Computed values

Crystal  Symmetry  Case  Theory  Remark  Result  lab value
graphite (C)  P6_3/mmc, hexagonal  biaxial ε∥ = +0.5%, (0001) plane  r2SCAN+rVV10  -  mean atomic volume 8.8 A^3/atom  unstrained C (P63/mmc): volume 8.82 Å³/atom (diffraction)
B1 BaO  -  -  LDA  -  mean atomic volume 20.3 A^3/atom  -
AlCu  R-3m, rhombohedral  -  CHGNet 0.3.0 (machine-learned potential)  -  mean atomic volume 13.9 A^3/atom  AlCu (C2/m): volume 14.03 Å³/atom (diffraction)
clausthalite (PbSe)  -  biaxial ε∥ = +0.75%, (001) plane  PET-OMAD-S (machine-learned potential)  -  mean atomic volume 28.8 A^3/atom  unstrained PbSe (Fm-3m): volume 28.71 Å³/atom (diffraction)
HfSiC2  P-4m2, tetragonal  -  vdW-DF-C09  -  mean atomic volume 13.2 A^3/atom  -
rock-salt YSe  Fm-3m  +2% biaxial strain in the (001) plane, other dimensions held  PBEsol  -  D(E) averaged from about 0.2 eV below to about 0.2 eV above EF 0.509 states/eV per atom; mean Fermi speed 8.125 10⁵ m/s; intraband plasma frequency ωp (isotropic average) 6.305 eV; Drude ħω_p (ab-plane component) 6.256 eV; Drude plasma energy ħω_p along the c axis 6.403 eV; direction-averaged ρλ 10.75 10⁻¹⁶ Ω m²  -
LiRhAl2  Fm-3m  -  LDA  -  D(E) averaged from about 0.2 eV below to about 0.2 eV above EF 0.366 states/eV per atom; mean Fermi speed 8.219 10⁵ m/s  -
Hg2TeSe  P-4m2, tetragonal  -  PBE  -  mean atomic volume 33.8 A^3/atom  -
ZrRuNb2N4  P-6m2, hexagonal  at the lattice parameters of ZrTaNb2N4  PBEsol  doubtful  D(E) averaged from about 0.2 eV below to about 0.2 eV above EF 0.502 states/eV per atom  -
ZnO  F-43m, cubic  biaxial ε∥ = -2%, (001) plane  PBE  -  orientationally averaged effective hole mass (harmonic average) 0.398 m0  unstrained ZnO (wurtzite, P63mc): hole mass 0.59 m_e (single value)
2H-SiC  P63mc  at 10 GPa  SCAN  -  mean atomic volume 9.9 A^3/atom  SiC (P63mc) at ambient pressure: volume 10.34 Å³/atom (diffraction)
zinc-blende ZnS  F-43m  -  HSE06  -  computed bandgap energy 3.49 eV  band gap 3.84 eV (β, zincblende)
Fe3Ag  Pm-3m, cubic  -  MACE-MPA-0 (machine-learned potential)  -  transverse sound velocity vt of the polycrystalline aggregate 2.429 km s⁻¹; elastic Debye temperature θD 341.9 K  -
Hf2CN  R-3m, rhombohedral  -  optB88-vdW  -  mean atomic volume 12.1 A^3/atom  -
Rb  Im-3m, cubic  external pressure of 3 GPa  r2SCAN  -  EPC constant λ 0.071; mean free path of electrons at 300 K 47.81 nm  -
B3As2Sb  I-4m2  -  LDA  -  elastic Debye temperature θD 602.1 K  -
rock-salt NaBr  Fm-3m, cubic  uniaxially strained by -1% along [001]  r2SCAN+D3(BJ)  -  mean atomic volume 25.4 A^3/atom  unstrained NaBr (Fm-3m): volume 26.65 Å³/atom (305 K, diffraction)
GaBAs2  R3m, rhombohedral  uniaxially strained by -1.5% along [0001]  LDA  -  computed minimum direct band gap 0.393 eV  -
CaMg2Bi2  P-3m1, trigonal  -  LDA  -  orientationally averaged effective hole mass (harmonic average) 0.119 m0  hole mass 0.46 m_e (single crystal, density-of-states mass from room-temperature Seebeck and Hall data)
Al2ScInN4  R-3m, rhombohedral  -  PBEsol  -  B0 224 GPa  -
ZnAlInSe4  I-4, tetragonal  -  mBJ  doubtful  orientationally averaged effective hole mass (harmonic average) 0.458 m0  -
GaAs  -  uniaxially strained by -2.4% along [110]  PET-OMat-S (machine-learned potential)  -  lattice thermal conductivity at 300 K, averaged over x, y and z 33.18 W m⁻¹ K⁻¹; directionally averaged lattice thermal conductivity at 300 K without isotope scattering 33.82 W m⁻¹ K⁻¹  unstrained GaAs (F-43m): thermal conductivity 46 W/(m K) (typical value)
w-BN  P63mc  +1.6% biaxial strain in the (11-20) plane  GFN1-xTB (tight binding)  -  mean atomic volume 6.1 A^3/atom  unstrained BN (F-43m): volume 5.91 Å³/atom (diffraction)
Al4PN3  R3m, rhombohedral  -  PBEsol  -  density 3.036 g/cm3; ⟨dNN⟩ 1.946 Å; a 3.218 Å; lattice parameter c 33.10 Å; N-site bond length averaged over the 4 nearest neighbours 1.933 Å  -
hexagonal diamond Si  P6_3/mmc, hexagonal  -  PBEsol  -  B0 94 GPa  Si (Fd-3m): bulk modulus 100 GPa (single crystal, 298 K, from single-crystal elastic constants)
Al4AsP3  P-43m  -  PBEsol  -  E_f -0.53 eV atom⁻¹  -
RhRu3  P-6m2, hexagonal  -  MACE-MPA-0 (machine-learned potential)  -  mean atomic volume 13.9 A^3/atom  -
antifluorite Na2Se  Fm-3m  +3% biaxial strain in the (001) plane, other dimensions held  PBEsol  -  computed minimum direct band gap 1.797 eV  -
NbAs  I4_1md, tetragonal  -  PBEsol  -  B0 178 GPa  bulk modulus 180 GPa (tetragonal, high-pressure XRD)
CaMg3S4  Pm-3m, cubic  -  PBEsol  -  Voigt–Reuss–Hill shear modulus 49.35 GPa; Young's modulus E in the Hill approximation 120.8 GPa; highest Γ-point phonon frequency of the simulation cell 359.1 cm⁻¹; enthalpy of mixing ΔH_mix from the Fm-3m end members CaS and MgS 59.55 meV atom⁻¹; Hill-averaged Poisson ratio 0.223; longitudinal wave velocity of the polycrystalline aggregate 7.212 km s⁻¹  -
BeZnS2  P-4m2  -3.6% uniaxial strain along [001], other dimensions held  LDA (VWN)  -  orientationally averaged effective hole mass (harmonic average) 0.422 m0  -
WMoC  R3m, rhombohedral  -  PBEsol  -  mean atomic volume 12.2 A^3/atom  -